Calculated properties

When orthorhombic lithium nickel oxide (LiNi2O4) (space group Imma) is calculated with r2SCAN+U, the energy above the lowest-energy combination of other phases is 198 meV atom⁻¹ and the density of states at the Fermi level is 0.23 per eV per atom.
In experiments on Mo2B (I4/mcm), the volume is 12.15 Å³/atom (diffraction). When tetragonal Mo2B (space group I4/mcm) (no spin) is calculated with DFT-r2SCAN, the volume is 12.1 Å³/atom.